SevenNet-l3i5 (machine-learned potential) gives tetragonal ZrWCoSi2 (I-4m2) (biaxial ε∥ = +3%, (110) plane) a cell volume per atom of 16 Å^3/atom. GFN1-xTB (tight binding) predicts that monoclinic NaCu2Ag3Cl6 (C2) has a cell volume per atom of 25 Å^3/atom. PET-OMAD-S (machine-learned potential) predicts that cubic Cu7Si (Fm-3m) (uniaxially strained by +0.5% along [110]) has a cell volume per atom of 11 Å^3/atom. PET-MAD-S 1.6+D3(BJ) (machine-learned potential) predicts that HfSn2S5Se (Cm) (-1.5% uniaxial strain along [001]) has a cell volume per atom of 23 Å^3/atom. r2SCAN predicts that trigonal NaCaLaF6 (P3) (biaxial ε∥ = -2%, (0001) plane) has a cell volume per atom of 13 Å^3/atom. PBEsol gives rhombohedral Cs2SrSe2O8 (R-3m) a cell volume per atom of 18 Å^3/atom. SevenNet-l3i5 (machine-learned potential) gives hexagonal Sr2NiCuP2 (P-6m2) a cell volume per atom of 21 Å^3/atom. r2SCAN gives zinc-blende Si0.5Ge0.5 (uniaxially strained by +2.4% along [001]) a cell volume per atom of 22 Å^3/atom. LDA predicts that tetragonal BaAuAlGe2 (I4mm) has a cell volume per atom of 22 Å^3/atom. r2SCAN predicts that orthorhombic Cd2HgSe3 (Imm2) has a cell volume per atom of 29 Å^3/atom. mBEEF predicts that gahnite (zinc aluminate) (uniaxially strained by -0.75% along [110]) has a cell volume per atom of 9 Å^3/atom. In experiments on unstrained ZnAl2O4 (Fd-3m), the volume is 9.44 Å³/atom (diffraction). HSE06 gives monoclinic NbRh (P2/m) (at a pressure of 9 GPa) a cell volume per atom of 15 Å^3/atom. In experiments on NbRh (P4/mmm) at ambient pressure, the volume is 15.38 Å³/atom (diffraction). PET-MAD-S 1.6+D3(BJ) (machine-learned potential) predicts that monoclinic aluminum orthoniobate (P2/c) (biaxial ε∥ = -1%, (100) plane) has a cell volume per atom of 10 Å^3/atom. r2SCAN gives hexagonal LiSrP (P-6m2) (biaxial ε∥ = +2.4%, (11-20) plane) a cell volume per atom of 23 Å^3/atom. r2SCAN gives monoclinic Cd3Zn2Se4Te (Cm) (at a pressure of 6 GPa) a cell volume per atom of 25 Å^3/atom. MACE-MPA-0 (machine-learned potential) predicts that tetragonal MnGaGe (P4/nmm) (uniaxially strained by -2.4% along [100]) has a cell volume per atom of 15 Å^3/atom. optB88-vdW predicts that rhombohedral RbLaO2 (R-3m) has a cell volume per atom of 20 Å^3/atom. Experiment gives RbLaO2 (R-3m) a volume of 19.82 Å³/atom (diffraction). SOGGA gives Nb2H (C222) a cell volume per atom of 13 Å^3/atom. OFR2 gives tetragonal Li2HgSiSe4 (I-4) a cell volume per atom of 24 Å^3/atom. HSE06 gives In3Al3NP5 (P3m1) a cell volume per atom of 21 Å^3/atom. PET-OMat-S (machine-learned potential) predicts that tetragonal SrCu2O2 (I41/amd) (uniaxially strained by +1% along [001]) has a cell volume per atom of 15 Å^3/atom. LDA predicts that tetragonal CsSrH2F (P4/mmm) (at a pressure of 0.5 GPa) has a cell volume per atom of 20 Å^3/atom. PBEsol predicts that tetragonal Rh2NiAl (P4/mmm) has a cell volume per atom of 13 Å^3/atom. LDA gives cubic Cr2Co (Fd-3m) (biaxial ε∥ = -1%, (111) plane) a cell volume per atom of 11 Å^3/atom.